Crystal & Space group & expt. & Method & Result \\
\hline
Cr2 Ga4 O9 & No. 12 & - & a learned potential, on a structure that the potential relaxed and DFT didn't & MLIP-relaxed volume (no DFT relaxation) 13.00 Å^3/atom; MLIP formation energy (MLIP-relaxed structure, no DFT relaxation) -2.212 eV/atom; energy relative to competing phases from a machine-learning potential, on a geometry optimized with the potential but not with DFT 79 meV/atom \\
Ti2P3 & Pnma & - & a learned potential, on a structure that the potential relaxed and DFT didn't & MLIP-relaxed volume (no DFT relaxation) 14.93 Å^3/atom; MLIP formation energy (MLIP-relaxed structure, no DFT relaxation) -0.771 eV/atom; energy relative to competing phases from a machine-learning potential, on a geometry optimized with the potential but not with DFT 225 meV/atom \\
Li1 Ru1 Sn1 Zn1 & No. 216 & - & a learned potential, on a structure that the potential relaxed and DFT didn't & MLIP-relaxed volume (no DFT relaxation) 15.02 Å^3/atom; MLIP formation energy (MLIP-relaxed structure, no DFT relaxation) -0.229 eV/atom; energy relative to competing phases from a machine-learning potential, on a geometry optimized with the potential but not with DFT 46 meV/atom \\
Zr6Fe14Co8Zn & Fm-3m & - & a learned potential, on a structure that the potential relaxed and DFT didn't & MLIP-relaxed volume (no DFT relaxation) 13.56 Å^3/atom; MLIP formation energy (MLIP-relaxed structure, no DFT relaxation) -0.175 eV/atom; energy relative to competing phases from a machine-learning potential, on a geometry optimized with the potential but not with DFT 26 meV/atom \\
Tm2Ni3Al & P63/mmc & - & a learned potential, on a structure that the potential relaxed and DFT didn't & MLIP-relaxed volume (no DFT relaxation) 15.70 Å^3/atom; MLIP formation energy (MLIP-relaxed structure, no DFT relaxation) -0.544 eV/atom; energy relative to competing phases from a machine-learning potential, on a geometry optimized with the potential but not with DFT 13 meV/atom \\
F3 Li2 Na1 O3 W1 & No. 11 & - & a learned potential, on a structure that the potential relaxed and DFT didn't & MLIP-relaxed volume (no DFT relaxation) 11.50 Å^3/atom; MLIP formation energy (MLIP-relaxed structure, no DFT relaxation) -2.736 eV/atom; energy relative to competing phases from a machine-learning potential, on a geometry optimized with the potential but not with DFT 37 meV/atom \\
V2Be4P3 & P-62m & - & a learned potential, on a structure that the potential relaxed and DFT didn't & MLIP-relaxed volume (no DFT relaxation) 10.90 Å^3/atom; MLIP formation energy (MLIP-relaxed structure, no DFT relaxation) -0.223 eV/atom; energy relative to competing phases from a machine-learning potential, on a geometry optimized with the potential but not with DFT 274 meV/atom \\
Co1 Ga1 Li1 Zn1 & No. 216 & - & a learned potential, on a structure that the potential relaxed and DFT didn't & MLIP-relaxed volume (no DFT relaxation) 12.43 Å^3/atom; MLIP formation energy (MLIP-relaxed structure, no DFT relaxation) -0.223 eV/atom; energy relative to competing phases from a machine-learning potential, on a geometry optimized with the potential but not with DFT 44 meV/atom \\
Mn1 O5 Si1 V1 & No. 9 & - & a learned potential, on a structure that the potential relaxed and DFT didn't & MLIP-relaxed volume (no DFT relaxation) 11.41 Å^3/atom; MLIP formation energy (MLIP-relaxed structure, no DFT relaxation) -2.618 eV/atom; energy relative to competing phases from a machine-learning potential, on a geometry optimized with the potential but not with DFT 67 meV/atom \\
Al1 B2 Na3 O6 & No. 1 & - & a learned potential, on a structure that the potential relaxed and DFT didn't & MLIP-relaxed volume (no DFT relaxation) 12.78 Å^3/atom; MLIP formation energy (MLIP-relaxed structure, no DFT relaxation) -2.620 eV/atom; energy relative to competing phases from a machine-learning potential, on a geometry optimized with the potential but not with DFT 61 meV/atom \\
Cl1 I1 Zr1 & No. 62 & - & a learned potential, on a structure that the potential relaxed and DFT didn't & MLIP-relaxed volume (no DFT relaxation) 26.91 Å^3/atom; MLIP formation energy (MLIP-relaxed structure, no DFT relaxation) -1.458 eV/atom; energy relative to competing phases from a machine-learning potential, on a geometry optimized with the potential but not with DFT 28 meV/atom \\
zirconium tetrafluoride & No. 141 & ZrF4 (P42/m): volume = 12.04 Å³/atom (293 K, diffraction); ZrF4 (monoclinic, C2/c): formation enthalpy = -1911.3 kJ/mol (298 K) & a learned potential, on a structure that the potential relaxed and DFT didn't & MLIP-relaxed volume (no DFT relaxation) 14.63 Å^3/atom; MLIP formation energy (MLIP-relaxed structure, no DFT relaxation) -3.914 eV/atom; energy relative to competing phases from a machine-learning potential, on a geometry optimized with the potential but not with DFT 67 meV/atom \\
Cu1 Li3 Ni1 Si2 & No. 160 & - & a learned potential, on a structure that the potential relaxed and DFT didn't & MLIP-relaxed volume (no DFT relaxation) 11.73 Å^3/atom; MLIP formation energy (MLIP-relaxed structure, no DFT relaxation) -0.302 eV/atom; energy relative to competing phases from a machine-learning potential, on a geometry optimized with the potential but not with DFT 24 meV/atom \\
VMo2C2 & Pca21 & - & a learned potential, on a structure that the potential relaxed and DFT didn't & MLIP-relaxed volume (no DFT relaxation) 11.02 Å^3/atom; MLIP formation energy (MLIP-relaxed structure, no DFT relaxation) -0.246 eV/atom; energy relative to competing phases from a machine-learning potential, on a geometry optimized with the potential but not with DFT 59 meV/atom \\
Al2 Be18 C9 N2 & No. 44 & - & a learned potential, on a structure that the potential relaxed and DFT didn't & MLIP-relaxed volume (no DFT relaxation) 7.20 Å^3/atom; MLIP formation energy (MLIP-relaxed structure, no DFT relaxation) -0.466 eV/atom; energy relative to competing phases from a machine-learning potential, on a geometry optimized with the potential but not with DFT 48 meV/atom \\
H10 Mg1 O8 S1 & No. 1 & - & a learned potential, on a structure that the potential relaxed and DFT didn't & MLIP-relaxed volume (no DFT relaxation) 8.62 Å^3/atom; MLIP formation energy (MLIP-relaxed structure, no DFT relaxation) -1.380 eV/atom \\
B2 Ca5 Li2 N6 & No. 5 & - & a learned potential, on a structure that the potential relaxed and DFT didn't & MLIP-relaxed volume (no DFT relaxation) 13.48 Å^3/atom; MLIP formation energy (MLIP-relaxed structure, no DFT relaxation) -1.046 eV/atom; energy relative to competing phases from a machine-learning potential, on a geometry optimized with the potential but not with DFT 37 meV/atom \\
H1 K2 Ni1 O5 P1 & No. 4 & - & a learned potential, on a structure that the potential relaxed and DFT didn't & MLIP-relaxed volume (no DFT relaxation) 14.62 Å^3/atom; MLIP formation energy (MLIP-relaxed structure, no DFT relaxation) -2.032 eV/atom; energy relative to competing phases from a machine-learning potential, on a geometry optimized with the potential but not with DFT 59 meV/atom \\
K2Cu2NiO4 & I4/mmm & - & a learned potential, on a structure that the potential relaxed and DFT didn't & MLIP-relaxed volume (no DFT relaxation) 15.66 Å^3/atom; MLIP formation energy (MLIP-relaxed structure, no DFT relaxation) -1.124 eV/atom; energy relative to competing phases from a machine-learning potential, on a geometry optimized with the potential but not with DFT 34 meV/atom \\
Ga1 Li6 Si1 & No. 8 & - & a learned potential, on a structure that the potential relaxed and DFT didn't & MLIP-relaxed volume (no DFT relaxation) 15.21 Å^3/atom; MLIP formation energy (MLIP-relaxed structure, no DFT relaxation) -0.242 eV/atom; energy relative to competing phases from a machine-learning potential, on a geometry optimized with the potential but not with DFT 26 meV/atom \\
Tb2NiAl4 & Amm2 & - & a learned potential, on a structure that the potential relaxed and DFT didn't & MLIP-relaxed volume (no DFT relaxation) 19.38 Å^3/atom; MLIP formation energy (MLIP-relaxed structure, no DFT relaxation) -0.438 eV/atom; energy relative to competing phases from a machine-learning potential, on a geometry optimized with the potential but not with DFT 174 meV/atom \\
S4 Sn1 & No. 2 & - & a learned potential, on a structure that the potential relaxed and DFT didn't & MLIP-relaxed volume (no DFT relaxation) 24.31 Å^3/atom; MLIP formation energy (MLIP-relaxed structure, no DFT relaxation) -0.288 eV/atom; energy relative to competing phases from a machine-learning potential, on a geometry optimized with the potential but not with DFT 25 meV/atom \\
Be2 O7 Sb2 & No. 2 & - & a learned potential, on a structure that the potential relaxed and DFT didn't & MLIP-relaxed volume (no DFT relaxation) 10.05 Å^3/atom; MLIP formation energy (MLIP-relaxed structure, no DFT relaxation) -2.131 eV/atom; energy relative to competing phases from a machine-learning potential, on a geometry optimized with the potential but not with DFT -24 meV/atom \\
lithium orthoborate & No. 161 & Li3BO3 (P21/c): volume = 8.74 Å³/atom (diffraction) & a learned potential, on a structure that the potential relaxed and DFT didn't & MLIP-relaxed volume (no DFT relaxation) 8.35 Å^3/atom; MLIP formation energy (MLIP-relaxed structure, no DFT relaxation) -2.507 eV/atom; energy relative to competing phases from a machine-learning potential, on a geometry optimized with the potential but not with DFT 32 meV/atom \\
terbium dialuminide & No. 191 & - & a learned potential, on a structure that the potential relaxed and DFT didn't & MLIP-relaxed volume (no DFT relaxation) 20.69 Å^3/atom; MLIP formation energy (MLIP-relaxed structure, no DFT relaxation) -0.532 eV/atom; energy relative to competing phases from a machine-learning potential, on a geometry optimized with the potential but not with DFT 22 meV/atom \\
Al1 Ba1 H2 Sb1 & No. 62 & - & a learned potential, on a structure that the potential relaxed and DFT didn't & MLIP-relaxed volume (no DFT relaxation) 27.12 Å^3/atom; MLIP formation energy (MLIP-relaxed structure, no DFT relaxation) -0.521 eV/atom; energy relative to competing phases from a machine-learning potential, on a geometry optimized with the potential but not with DFT 72 meV/atom \\
LiAuO2 & C2/m & - & a learned potential, on a structure that the potential relaxed and DFT didn't & MLIP-relaxed volume (no DFT relaxation) 10.99 Å^3/atom; MLIP formation energy (MLIP-relaxed structure, no DFT relaxation) -0.932 eV/atom; energy relative to competing phases from a machine-learning potential, on a geometry optimized with the potential but not with DFT 77 meV/atom \\
Ba2 O5 Ru1 & No. 123 & - & a learned potential, on a structure that the potential relaxed and DFT didn't & MLIP-relaxed volume (no DFT relaxation) 16.25 Å^3/atom; MLIP formation energy (MLIP-relaxed structure, no DFT relaxation) -2.039 eV/atom; energy relative to competing phases from a machine-learning potential, on a geometry optimized with the potential but not with DFT 101 meV/atom \\
Co3 Lu1 Ni2 & No. 191 & - & a learned potential, on a structure that the potential relaxed and DFT didn't & MLIP-relaxed volume (no DFT relaxation) 13.26 Å^3/atom; MLIP formation energy (MLIP-relaxed structure, no DFT relaxation) -0.201 eV/atom; energy relative to competing phases from a machine-learning potential, on a geometry optimized with the potential but not with DFT 51 meV/atom \\
Be5 N8 Nb2 Si1 & No. 6 & - & a learned potential, on a structure that the potential relaxed and DFT didn't & MLIP-relaxed volume (no DFT relaxation) 9.17 Å^3/atom; MLIP formation energy (MLIP-relaxed structure, no DFT relaxation) -1.052 eV/atom; energy relative to competing phases from a machine-learning potential, on a geometry optimized with the potential but not with DFT 138 meV/atom \\
Ge1 Ir2 Li1 & No. 225 & - & a learned potential, on a structure that the potential relaxed and DFT didn't & MLIP-relaxed volume (no DFT relaxation) 12.59 Å^3/atom; MLIP formation energy (MLIP-relaxed structure, no DFT relaxation) -0.404 eV/atom; energy relative to competing phases from a machine-learning potential, on a geometry optimized with the potential but not with DFT -75 meV/atom \\
B2 Ni3 & No. 225 & - & a learned potential, on a structure that the potential relaxed and DFT didn't & MLIP-relaxed volume (no DFT relaxation) 8.46 Å^3/atom; MLIP formation energy (MLIP-relaxed structure, no DFT relaxation) -0.219 eV/atom; energy relative to competing phases from a machine-learning potential, on a geometry optimized with the potential but not with DFT 59 meV/atom \\